[HISS+SOC] LiAgMgSiSe3Te [P1, No. 1]: volume = 25.6 Å³/atom
[MACE-MPA-0 (machine-learned potential)] Rh2O3(II)-type Ga2O3, (010) in-plane biaxial strain of +1%: volume = 9.8 Å³/atom; vs measured: unstrained Ga2O3 (C2/m): volume 10.44 Å³/atom (273 K, diffraction)
[HSE06] AuSn [Pm-3m, No. 221]: theoretical band gap = 0.00 eV; vs measured: AuSn (B8_1, P63/mmc): band gap 0 eV (a metal, no gap)
[PBEsol] ZrIrP [F-43m]: volume = 17.8 Å³/atom
[PBEsol] CsCdYF6 [P312, No. 149] (remark: doubtful: two programs disagree under PBEsol): elastic constant C33 = 21.62 GPa
[PBEsol] ZrRh [Cmcm, No. 63]: electron-phonon coupling constant λ = 0.513, electrons' mean free path at 300 K = 4.590 nm
[TASK] HfTiSi2S8 [I-4m2], -1.5% uniaxial strain along [100]: theoretical smallest direct gap = 1.515 eV
[r2SCAN] ordered Cd0.5Zn0.5Se0.5Te0.5 [Pmm2, No. 25]: longest distance from Cd to its first shell of neighbours = 2.801 Å
[r2SCAN] ZnCo2In [P4/mmm, No. 123] (remark: without LO-TO splitting): top optical phonon = 282 cm-1
[HSE06] MnSi2 [P6422, No. 181]: volume = 11.4 Å³/atom
[PBEsol] ordered Mo0.75W0.25O3 [P4, No. 75] (remark: doubtful: the cell and its end members may not have kept one structure): energy of mixing from WO3 and MoO3 in the P4/ncc structure = 2.754 meV/atom
[r2SCAN] ordered Al2Te0.5S2.5 [P1, No. 1]: volume = 23.4 Å³/atom
[r2SCAN] K2TiTeO6 [Fm-3m, No. 225]: onset of strong absorption (10 per μm) = 3.258 eV, reflectance at 589 nm = 16.56 %, refractive index at 589 nm = 2.372, extinction coefficient at 589 nm = 0.000, refractive index at 193 nm = 1.529, extinction coefficient at 193 nm = 0.600
[r2SCAN+D3(BJ)-ATM] Hf2H4Se3S [Cm, No. 8]: volume = 21.0 Å³/atom
[PBEsol] ordered MnAl0.5In1.5 [Fmmm, No. 69]: energy of formation = 0.09 eV/atom
[r2SCAN] ordered Sc0.5In0.5N [R-3m, No. 166], under an applied pressure of 5 GPa: lowest optical phonon at the zone centre (negative if imaginary) = 148.2 cm⁻¹, mean lattice thermal conductivity at 300 K = 18.29 W/(m K), lattice thermal conductivity across the c axis at 300 K = 19.05 W/(m K), lattice thermal conductivity along the c axis at 300 K = 16.76 W/(m K), mean lattice thermal conductivity at 300 K with a single isotope of each element = 18.31 W/(m K)